Within PBEsol, CoSe2 in C2/m, no. 12 is found to have a volume of 17 Å³/atom. Experimentally, CoSe2 (Pa-3) has a volume of 16.76 Å³/atom (diffraction).
AuAgC4N4 in P2/c was studied in PBEsol, where its volume equals 20 Å³/atom.
Within HSE03, Ba5SrLa2In8 in I4/mmm (+1% biaxial strain in the (100) plane) is found to have a volume of 37 Å³/atom.
Within PBEsol, Si3Ge5 in R3m (+3% biaxial strain in the (0001) plane) is found to have a volume of 23 Å³/atom.
Within LDA, Ag3In2 in P-3m1, no. 164 is found to have a volume of 20 Å³/atom.
Within rVV10, C4H12F4O2S2Sn2 in P-1, no. 2 (at 6 GPa) is found to have a volume of 9 Å³/atom. Experimentally, C4H12F4O2S2Sn2 (P-1) at ambient pressure has a volume of 11.90 Å³/atom (100 K, diffraction).
CsNbCl3 in P63/mmc, no. 194 was studied in r2SCAN (remark: doubtful: the cells may be in different spin or electronic states, so their differences needn't come from the stated change), where its volume equals 28 Å³/atom.
MnFeB8 in P2/m was studied in SCAN+rVV10, where its volume equals 7 Å³/atom.
Within r2SCAN, K3RbCdP2 in R3m, no. 160 is found to have a volume of 37 Å³/atom.
Ba3ZrTi2O9 in Pmm2 (at 1.5 GPa) was studied in PET-OMat-S+D3(BJ) (machine-learned potential), where its volume equals 14 Å³/atom.
Within r2SCANh, tetragonal InTe in I4/mcm, no. 140 is found to have a volume of 33 Å³/atom. In experiments on InTe (Fm-3m), the volume is 29.22 Å³/atom (diffraction).
Within PBEsol, CaNb2Se6 in C2/m is found to have a volume of 27 Å³/atom.
In2AlSb3 in I4/mmm, no. 139 was studied in PBEsol, where its volume equals 26 Å³/atom.
Within r2SCAN, InBN2 in P-3m1, no. 164 (remark: doubtful: it relaxed to a cell whose proportions differ from the given one's by over 8%) is found to have a volume of 14 Å³/atom.
Co3Pt2Cu2 in C2/m, no. 12 was studied in EAM (force field), where its volume equals 12 Å³/atom.
Within r2SCAN+rVV10, Sn2TiS6 in P-31m is found to have a volume of 22 Å³/atom.